DFT results

1. Na$_{2}$SbAsO$_{6}$ in R3, no. 146: r2SCAN+rVV10 volume 11.8 Å³/atom
2. Sc$_{7}$Ga(AsO$_{4}$)$_{8}$ in I$\bar{4}$2m, no. 121: DFT (r2SCAN) volume 11.4 Å³/atom
3. Hf$_{5}$Au$_{2}$B$_{8}$ in P$\bar{3}$m1, no. 164: DFT-PBEsol volume 11.6 Å³/atom
4. Cu2ZnGeTe2S2 in P1: r2SCAN+rVV10 volume 22.2 Å³/atom
5. GeSi$_{3}$C$_{4}$ in P6$_{3}$mc, no. 186: r2SCAN+rVV10 volume 10.7 Å³/atom
6. AlSi$_{2}$C$_{2}$N in P3m1, no. 156: r2SCAN+rVV10 volume 10.3 Å³/atom
7. LiCuAl in P3m1: DFT (r2SCAN) volume 13.1 Å³/atom
8. CuV(PO$_{4}$)$_{2}$ in P2$_{1}$/m, no. 11: DFT (r2SCAN) volume 11.2 Å³/atom
9. Ni$_{3}$MoO$_{6}$ in R3, no. 146: r2SCAN+U volume 10.2 Å³/atom
10. silver metaborate (AgBO$_{2}$) in P2$_{1}$/c, no. 14: DFT (r2SCAN) volume 13.1 Å³/atom
11. MgAl$_{2}$Si$_{10}$O$_{24}$ in P1, no. 1: DFT-PBEsol volume 18.3 Å³/atom
12. W$_{3}$GaSi$_{5}$ in C2, no. 5: DFT (r2SCAN) volume 13.6 Å³/atom
13. Th$_{2}$Au$_{2}$In in P4/mbm, no. 127: DFT (r2SCAN) volume 25.7 Å³/atom
14. Rb3Y18Sn4Se17 in Cm: DFT (r2SCAN) volume 27.2 Å³/atom
15. Re14Os2Al16Si16H in P1, no spin: DFT (r2SCAN) volume 13.2 Å³/atom
16. NaCd$_{2}$GaTe$_{4}$ in I$\bar{4}$2m, no. 121: r2SCAN+rVV10 volume 34.1 Å³/atom
17. Ni$_{2}$BeGe in Fm$\bar{3}$m, no. 225: DFT (r2SCAN) volume 10.5 Å³/atom
18. Zn$_{2}$Ga$_{2}$S$_{5}$ in C2, no. 5: r2SCAN+rVV10 volume 20.4 Å³/atom
19. W$_{2}$SbTe$_{3}$ in Pmn2$_{1}$, no. 31: r2SCAN+rVV10 volume 24.9 Å³/atom
20. δ-LiV$_{2}$O$_{5}$ in Cmcm, no. 63: DFT (r2SCAN) volume 12.4 Å³/atom [lab value: volume = 12.53 Å³/atom (diffraction)]
21. Ni$_{6}$Zn$_{2}$Ga$_{3}$Al in P3m1, no. 156: DFT (r2SCAN) volume 11.8 Å³/atom
22. NbMoSe in P4/nmm, no. 129: r2SCAN+rVV10 volume 18.4 Å³/atom
23. CuUO2Cl4 in P-1: DFT (r2SCAN) volume 22.7 Å³/atom
24. barium bismuth oxide (BaBiO$_{3}$) in Pm, no. 6: DFT (r2SCAN) volume 16.6 Å³/atom [lab value: BaBiO3 (C2/m): volume = 16.42 Å³/atom (diffraction)]
25. AlGeTe in R$\bar{3}$m, no. 166: r2SCAN+rVV10 volume 28.1 Å³/atom
26. CaCdO$_{2}$ in R$\bar{3}$m, no. 166: hybrid DFT (HSE06) volume 13.3 Å³/atom
27. La2AlBN4 in I-4: hybrid DFT (HSE06) volume 12.3 Å³/atom
28. Ra$_{2}$Hf$_{6}$N$_{9}$ in P2$_{1}$/c, no. 14: DFT (r2SCAN) volume 15.3 Å³/atom
29. cubic Laves phase CeOs$_{2}$: DFT (r2SCAN) volume 18.2 Å³/atom
30. Li2SnBr6 in P42/mnm: DFT (r2SCAN) volume 27.4 Å³/atom
31. silver(I) sulfide (Ag$_{2}$S) in P2$_{1}$2$_{1}$2$_{1}$, no. 19: hybrid DFT (HSE06) volume 18.5 Å³/atom [lab value: Ag2S (P21/c): volume = 18.90 Å³/atom (diffraction)]
32. LiTl11Pa4F32 in P1: PBE0 volume 19.4 Å³/atom